First-principles data

Crystal, Symmetry, System, Theory, Remark, Result, experiment
TaCoSi, Pnma, "Nb atom occupying a Ta lattice site, 1 of 8 replaced", r²SCAN, -, density of states within about 0.4 eV of the Fermi level 0.401 states/eV per atom, -
LiYbO2, -, "slab model of the (001) surface, about 7 Å thick, with yttrium in place of the outermost ytterbium", WC, -, density of states within about 0.2 eV of the Fermi level 1.108 states/eV per atom, -
HfAuAl, F-43m, "neutral Hf antisite on the Al site, relative to the pure elements, supercell of 48 atoms", PET-OMat-S (machine-learned potential), -, formation energy 2.8 eV, -
InSbS, C2/m, "sheet, 4 layers", HSEsol, -, ionization energy 5.4 eV, -
MgCrF6, R-3, -, HSEsol, doubtful, calculated widest gap near the Fermi level 2.990 eV, -
Y3C, Immm, "Ca substituting for Y (site 1 of 2), 1 in 27", optB88-vdW, -, density of states within about 0.4 eV of the Fermi level 1.129 states/eV per atom, -
TaRuCu2, I4/mmm, -, r²SCAN, -, lattice constant a 3.639 Å; lattice constant c 8.170 Å, -
RhPtPdSn, Pmmm, "neutral Rh antisite on the Sn site, 32 atoms per supercell", N12, -, density of states within about 0.4 eV of the Fermi level 1.008 states/eV per atom, -
IrAsTe, P21/c, "neutral As-on-Te antisite, 24-atom cell", r²SCAN, -, mean outward shift of the defect site's first shell of neighbours -0.082 Å; largest shift of a host atom 0.159 Å, -
NbPt6Ni2, C2/m, "(100) surface plane, 11.0-Å-thick slab", HSE12s, doubtful: it includes the strain energy of another functional's geometry, surface energy 1.8 J/m², -
MoAl, -, "slab model of the (100) surface, about 8 Å thick, with platinum in place of the outermost aluminum", GGA-PBEsol, -, density of states within about 0.2 eV of the Fermi level 0.555 states/eV per atom, -
GaAl2PSb2, P3m1, "neutral P antisite on the Sb site (next to 3 Al and 1 Ga), 54 atoms per supercell", r²SCAN, -, mean outward shift of the defect site's first shell of neighbours -0.197 Å; largest shift of a host atom 0.218 Å, -
KGeO6I, P312, -, HSE, -, formation energy -1.0 eV per atom, -
Y6PdBi2, P31m, "neutral Y vacancy (11-fold site), 27-atom cell, from the pure elements", r2SCAN+rVV10+SOC, doubtful: it includes the strain energy of another functional's geometry, formation energy 1.8 eV, -
HgZn3S4, Pmn21, "Cd substituting for Zn (site 1 of 2), 1 in 12", r²SCAN, -, lattice constant a 7.813 Å; lattice constant b 6.793 Å; lattice constant c 6.436 Å; mean distance from the doped site to its 4 nearest neighbours 2.510 Å; change in volume per atom 1.697 %, -
SrTa4O11, P6322, "Sc atom occupying a Ta lattice site (site 1 of 2), 1 of 8 replaced", GGA-PBEsol, -, net spin moment of the cell 2 μB; largest spin moment on one atom 0.130 μB, -
Ag, Im-3m, -, WC, -, density of states within about 0.4 eV of the Fermi level 0.298 states/eV per atom, -
BaRh2GaAs, I4mm, -, SevenNet-0 (machine-learned potential), -, formation energy -0.8 eV per atom, -
Sr2RuH6, Fm-3m, -, r2SCANh, -, volume 12 Å³ per atom, volume = 12.19 Å³/atom (diffraction)
SiGe, P21/m, "neutral Ge vacancy (site 1 of 3), 48-atom supercell, Ge-rich conditions", GGA-PBEsol, -, formation energy 3.5 eV, -
BaPt4Si4, I4/m, "(001) surface plane, 4.6-Å-thick slab", optB88-vdW, -, work function 5.0 eV, -
SrRh6Sb3As, P-6m2, "Ru substituting for Rh (11-fold site), 1 in 18", DFT-LDA, -, density of states within about 0.4 eV of the Fermi level 0.481 states/eV per atom, -
LaYPS, R3m, -, HSEsol+SOC, -, calculated band gap 0.0 eV, -
Ca6SnSiO2, Fm-3m, -, M06-SX, doubtful: it includes the strain energy of another functional's geometry, energy of mixing from Ca3SiO and Ca3SnO in the Imma structure 8.470 meV/atom, -